Calculated properties

formula; space group; theory; result; experimental value
Mn(SO4)2; R3, No. 146; r²SCAN+U; "pressure coefficient of the band gap dE_g/dP 94.9 meV/GPa; calculated volumetric deformation potential of the energy gap -5.05 eV; calculated hydrostatic deformation potential of the lowest direct gap (dE/d ln V) -5.33 eV; volume scaling exponent of the magnetic moment 0.71; hydrostatic bulk modulus 53.2 GPa"; -
C9H11BO4; P-1, No. 2; r²SCAN+rVV10; "pressure coefficient of the band gap dE_g/dP -103 meV/GPa; calculated volumetric deformation potential of the energy gap 1.42 eV; calculated hydrostatic deformation potential of the lowest direct gap (dE/d ln V) 1.24 eV; hydrostatic bulk modulus 13.8 GPa"; -
NbP4O12; C2/c, No. 15; DFT-r2SCAN; "pressure coefficient of the band gap dE_g/dP 23.4 meV/GPa; calculated volumetric deformation potential of the energy gap -0.63 eV; calculated hydrostatic deformation potential of the lowest direct gap (dE/d ln V) -0.58 eV; volume scaling exponent of the magnetic moment -0.09; hydrostatic bulk modulus 27.1 GPa"; -
mullite-type Bi2Al4O9; -; DFT-r2SCAN; "pressure coefficient of the band gap dE_g/dP -28.0 meV/GPa; calculated volumetric deformation potential of the energy gap 3.42 eV; calculated hydrostatic deformation potential of the lowest direct gap (dE/d ln V) 3.42 eV; hydrostatic bulk modulus 122 GPa"; bulk modulus 122 GPa (synchrotron powder XRD in diamond anvil cell)